Calculated properties

Compound & Symmetry & System & Theory & Remark & Result & observed \\
\hline
IrPdNiSi$_6$ & Imm2 & - & r2SCAN & - & ρ$_{calc}$ 6.636 g/cc; average nearest-neighbor distance ⟨d$_{NN}$⟩ 2.365 Å; a-axis length 3.945 Å; b 5.607 Å; lattice parameter c 11.90 Å; average distance from the Ir site to its 8 nearest neighbors 2.459 Å & - \\
KLiTaNbSe$_6$ & R3 & - & SevenNet-0+D3(BJ) (machine-learned potential) & - & cell volume per atom 24.2 A^3/atom & - \\
CuZn & R-3m & - & PBEsol & - & DOS within ~0.2 eV of E$_F$ 0.272 states/eV per atom; ⟨v$_F$⟩ 11.55 10⁵ m/s & - \\
HfGeSi2O8 & Imm2 & -2% biaxial strain in the (001) plane & GLLB-SC & - & effective mass of electrons 0.43 m_0 & - \\
ordered GaP$_{0.25}$As$_{0.75}$ & Amm2 & +3.6% strain along [100], no Poisson relaxation & HSE06@PBE & - & calculated lowest direct bandgap 0.730 eV & GaP0.25As0.75 (alloy, F-43m): band gap = 1.72 eV (film, photoluminescence) \\
Sr$_3$PbTi$_2$O$_9$ & P4/mmm & - & LDA & doubtful: it includes the strain energy of another functional's geometry & enthalpy of formation -2.98 eV/atom & - \\
Ni$_3$Fe & Fm$\bar{3}$m & - & LDA & - & net spin moment 1.08 μB per atom & Ni3Fe (Cu3Au type, Pm-3m): saturation moment per atom = 1.2 μB (ordered, approximate) \\
W$_3$MoS$_2$Te$_6$ & Pm & -2.4% [100] uniaxial strain & rev-vdW-DF2 & - & DOS within ~0.4 eV of E$_F$ 0.278 states/eV per atom; E$_{strained}$ − E$_{unstrained}$ 5.862 meV atom⁻¹; σ (uniaxial, tension positive) -3.397 GPa & - \\
Mn$_2$NiAgSb$_2$ & R3m & using the Mn$_2$NiCuSb$_2$ cell parameters & RPBE & - & net spin moment 1.43 μB per atom & - \\
PtAgCuNi & Pmmm & - & PBEsol & - & ⟨v$_F$⟩ 4.268 10⁵ m/s & - \\
YGaAlN$_3$ & Cm & - & PET-OMAD-S (machine-learned potential) & - & enthalpy of formation -1.22 eV/atom & - \\
Ba$_2$ZrTiO$_6$ & P4mm & +1% [100] uniaxial strain & HSE03 & - & calculated lowest direct bandgap 3.814 eV & - \\